DFT results

When CaF (P4/nmm) is calculated with r²SCAN+rVV10, the resistivity times mean free path along worst axis is 577 ×10⁻¹⁶ Ω m². When CoFeNiTi (No. 47) is calculated with r2SCAN, the quadrupole coupling size (Ni) is 8.88 MHz and the highest NQR line (Ni) is 4.44 MHz. When B₂Mg₃O₈Ti (No. 26) is calculated with r2SCAN, the elastic constant (C11) is 244 GPa, the elastic constant (C12) is 91.8 GPa, the elastic constant (C13) is 72.8 GPa, the elastic constant (C22) is 272 GPa, the elastic constant (C23) is 88.9 GPa and the elastic constant (C33) is 307 GPa. When Ag₂FeY₅ (No. 55) is calculated with r2SCAN, the field gradient Vzz (Fe) is 1.67 ×10²¹ V/m², the field gradient's asymmetry (Fe) is 0.28, the field gradient Vzz (Ag) is 7.15 ×10²¹ V/m² and the field gradient's asymmetry (Ag) is 0.99. When Na₂SO₄·8H₂O (No. 2) is calculated with r²SCAN+rVV10, the elastic constant (C45) is 0.2 GPa, the elastic constant (C46) is 1.9 GPa and the elastic constant (C56) is 0.3 GPa. We ran r2SCAN on Ca₆PdZn₂ (No. 71) and found that its net magnetic moment is 0.0 μB/atom. When CoFePd₂ (No. 123) is calculated with r2SCAN, the log moment slope with log volume is 0.32 and the hydrostatic bulk modulus is 182 GPa. We ran r2SCAN on AuPdSe₂ (No. 166) and found that its unscreened plasma energy of free electrons is 3.89 eV, its least unscreened plasma energy over polarisations is 3.48 eV, its lowest plasmon is 15.31 eV, its sunlight absorbed by an opaque piece is 54 %, its daylight through a 10 nm film is 32 % and its width of hyperbolic range is 0.05 eV. When Cu₂S (No. 4) is calculated with HSE06, the computed least direct gap is 0.78 eV, the computed band gap with spin-orbit coupling is 0.65 eV and the computed least direct gap with spin-orbit coupling is 0.77 eV. In experiments on Cu2S (chalcocite, P21/c), the band gap is 1.2 eV (direct). In experiments on Cu2S (monoclinic low chalcocite, P21/c), the smallest direct gap is 1.28 eV (nanostructure, film, UV-visible reflectance). We ran r2SCAN on CrPZr (No. 129) and found that its field gradient Vzz (Zr) is -3.55 ×10²¹ V/m², its field gradient's asymmetry (Zr) is 0.00, its quadrupole coupling size (Zr) is 15.1 MHz, its highest NQR line (Zr) is 4.54 MHz, its field gradient Vzz (Cr) is 1.61 ×10²¹ V/m² and its field gradient's asymmetry (Cr) is 0.00. When LaPtP (I41md) is calculated with r2SCAN, the electrons per atom (filled shells, P 3p) is 3.7 and the band centre from the Fermi level (filled shells, P 3p) is -3.78 eV. We ran r²SCAN+rVV10 on K3Mn2S4 (C2/c) and found that its nearest neighbours (Mn–S) is 2.33 Å and its nearest neighbours (K–S) is 3.09 Å. When LuPd₃ (No. 221) is calculated with r2SCAN, the mean Bader charge (Lu) is 1.69 e and the mean Bader charge (Pd) is -0.56 e. When AlNaSi (No. 129) is calculated with r2SCAN, the shear modulus is 27.9 GPa, the Young's modulus is 69.2 GPa, the Poisson ratio is 0.24, the density is 2.10 g/cm³, the hydrostatic bulk modulus is 43.3 GPa and the universal anisotropy index is 0.22. We ran r2SCAN on Sr2Pt4Ge3P (P-4m2) and found that its plasma frequency is 4.59 eV, its rms Fermi velocity is 5.95 ×10⁵ m/s, its resistivity times mean free path is 14.7 ×10⁻¹⁶ Ω m², its lowest plasma frequency is 2.17 eV, its highest plasma frequency is 5.41 eV and its resistivity times mean free path along best axis is 10.4 ×10⁻¹⁶ Ω m². We ran r²SCAN+rVV10 on the 119Sn Mössbauer spectrum of SnSe2 (R-3m) and found that its isomer shift against CaSnO3 or SnO2 (Sn) is 1.34 mm/s, its quadrupole splitting (Sn) is -0.01 mm/s, its field gradient Vzz (Sn) is 0.092 ×10²¹ V/m² and its field gradient's asymmetry (Sn) is 0.00. When cementite-type PPd₃ is calculated with r2SCAN, the unscreened plasma energy of free electrons is 3.83 eV, the least unscreened plasma energy over polarisations is 3.66 eV, the lowest plasmon is 17.94 eV, the plasmonic quality −ε1/ε2 at 633 nm is 0.22, the sunlight absorbed by an opaque piece is 42 % and the daylight through a 10 nm film is 29 %. When Cs₄LaPm₃Se₈ (No. 166) is calculated with r²SCAN+rVV10, the formation energy is -2.0 eV/atom. When fcc Zr is calculated with r2SCAN, the colour CIELAB (L*) is 79, the colour CIELAB (a*) is 2, the colour CIELAB (b*) is 2 and the colour CIELAB (C*) is 3. When C₂Ga₂MnTa₃ (No. 156) is calculated with r2SCAN, the electrons per atom (filled shells, Ta 5d) is 3.9, the band centre from the Fermi level (filled shells, Ta 5d) is -3.76 eV, the electrons per atom (filled shells, Mn 3d) is 5.5, the band centre from the Fermi level (filled shells, Mn 3d) is -3.12 eV, the electrons per atom (filled shells, Ga 4s) is 1.2 and the band centre from the Fermi level (filled shells, Ga 4s) is -6.89 eV. We ran r²SCAN+rVV10 on MnPb₄S₅ (No. 79) and found that its hole mass (in the ab plane) is 0.47 m_e and its hole mass (along c) is 0.84 m_e. We ran r2SCAN on LiO₆UV (No. 2) and found that its computed least direct gap is 2.57 eV and its computed band gap with spin-orbit coupling is 2.23 eV. We ran r2SCAN on Cs3RbAu4 (Pmmm) and found that its electron mass (along c) is 0.24 m_e, its electron mass (along b) is 0.25 m_e and its electron mass (along a) is 0.49 m_e. When Cu₃KTe₂ (No. 12) is calculated with HSE06, the computed band gap is 1.4 eV. When Cu₂GdO₄Tm (No. 164) is calculated with r2SCAN, the volume is 15 Å³/atom. We ran r2SCAN on FeIrZn (No. 63) and found that its nearest neighbours (Fe–Ir) is 2.58 Å and its nearest neighbours (Zn–Zn) is 2.62 Å. When Ir₂ScSi (No. 63) is calculated with r2SCAN, the shear modulus is 80.2 GPa, the Young's modulus is 214 GPa, the Poisson ratio is 0.34, the density is 12.4 g/cm³, the hydrostatic bulk modulus is 215 GPa and the universal anisotropy index is 1.1. We ran r²SCAN+U+rVV10 on I₆Mn₂Rh (No. 12) and found that its energy above hull is 62 meV/atom, its density is 5.52 g/cm³ and its formation energy with spin-orbit coupling is -0.591 eV/atom. We ran r²SCAN+rVV10 shifted to the HSE06 gap on AsBr₅Cu₂ (No. 1) and found that its refractive index at 589 nm (at 54° from a) is 2.64, its refractive index at 589 nm (at 48° from b) is 2.85 and its refractive index at 589 nm (at 37° from c) is 4.53. We ran r2SCAN on In2GaSn (P4/mmm) and found that its plasma frequency is 9.61 eV, its rms Fermi velocity is 14.0 ×10⁵ m/s, its resistivity times mean free path is 7.90 ×10⁻¹⁶ Ω m², its lowest plasma frequency is 9.27 eV, its highest plasma frequency is 9.78 eV and its resistivity times mean free path along best axis is 7.72 ×10⁻¹⁶ Ω m². When HfN₄Ti₃ (No. 221) is calculated with r2SCAN, the absorption of a small sphere in water (400 to 700 nm) is 49 μm²/μm³ and the absorption of a small sphere in water (700 to 1350 nm) is 1.4 μm²/μm³. We ran r2SCAN on Ge₄IrLa₂Ru (No. 38) and found that its resistivity times mean free path along worst axis is 34.9 ×10⁻¹⁶ Ω m².